Calculated properties

Q: What does GGA-PBEsol give for NaSr2Pb2B3N6 [Fmmm]?
A: The volume is 15.1 Å³/atom.

Task: estimate the revTPSS result for Ti2MoPt [P4/mmm].
Answer: density of states within about 0.2 eV of the Fermi level 0.725 states/eV per atom

Task: estimate the r²SCAN result for La2Pd3PtAgGa3 [Cm] (-2% biaxial strain in the (001) plane) (remark: doubtful: it relaxed to a cell whose proportions differ from the given one's by over 8%).
Answer: volume 19.8 Å³/atom

Q: What does SevenNet-0 (machine-learned potential) give for Mg4RhPd2Ag intermetallic [R-3m]?
A: The bulk modulus is 92 GPa.

Q: What does PBEsol+D3(BJ) give for CH4N2Se [Pmc21]?
A: The hole mass (harmonic mean over directions) is 1.150 m_e.

Task: estimate the GW (G₀W₀@PBE) result for cubic barium titanium oxide [Pm-3m] (applied [001]–[110] shear of +1.5%).
Answer: calculated band gap 3.01 eV
When unstrained BaTiO3 (Pm-3m) is measured, the band gap is 3.41 eV (thermal gap from high-temperature equilibrium conductivity (above 600 C), conductivity minimum vs PO2).

Task: estimate the PBEsol+DMFT result for TiPd7 [P-6m2].
Answer: calculated band gap 0.00 eV

Q: What does GGA-PBEsol give for ordered ZnSe0.125Te0.875 [Fmm2]?
A: The formation energy is -0.42 eV/atom.

Q: What does r2SCAN+rVV10 give for TaP (tantalum monophosphide) [I4_1md]?
A: The calculated band gap is 0.00 eV.
Measurements on it find a band gap of 0 eV (metallic, no gap).

Q: What does GGA-PBEsol give for SrPt2SbGe [P4/nmm]?
A: The volume is 21.1 Å³/atom.

Task: estimate the r²SCAN result for CdIn8 intermetallic [I4/mmm] (at p = 2 GPa).
Answer: density of states within about 0.2 eV of the Fermi level 0.391 states/eV per atom

Task: estimate the SevenNet-l3i5 (machine-learned potential) result for BaPbHf2O6 [Pmm2].
Answer: volume 14.7 Å³/atom

Q: What does r²SCAN give for Mn2Ni3 intermetallic [I4/mmm] (remark: not the ground state)?
A: The calculated band gap is 0.00 eV.

Q: What does rVV10 give for C14H6Br2O2 [P-1] (at p = 4 GPa)?
A: The volume is 9.9 Å³/atom.
Measurements on C14H6Br2O2 (P-1) at ambient pressure find a volume of 11.91 Å³/atom (100 K, diffraction).

Task: estimate the LDA+SOC result for YSi2 (yttrium disilicide) [P6/mmm].
Answer: density of states within about 0.2 eV of the Fermi level 0.583 states/eV per atom and mean Fermi velocity 6.996 10⁵ m/s

Task: estimate the r²SCAN result for Sc4CSeS2 [P-1] (-1.2% biaxial strain in the (001) plane).
Answer: longest distance from C to its first shell of neighbours 2.384 Å and strain normal to the (001) plane 0.785 %